{"compound": "GaPd", "space_group": "Pm-3m, cubic", "method": "DFT (LDA)", "mean atomic volume [Å³/atom]": 14.0, "experimental value": "GaPd (P213): volume = 14.68 Å³/atom (295 K, diffraction)"}
{"compound": "CdK4As2", "space_group": "R-3m, rhombohedral", "method": "DFT-PBEsol", "ΔEf [eV/atom]": -0.39}
{"compound": "CuCo", "space_group": "R-3m, rhombohedral", "system": "P = 10 GPa", "method": "DFT-PBEsol", "mean atomic volume [Å³/atom]": 10.4}
{"compound": "PS2", "space_group": "C2/m, monoclinic", "method": "rev-vdW-DF2", "mean atomic volume [Å³/atom]": 21.1}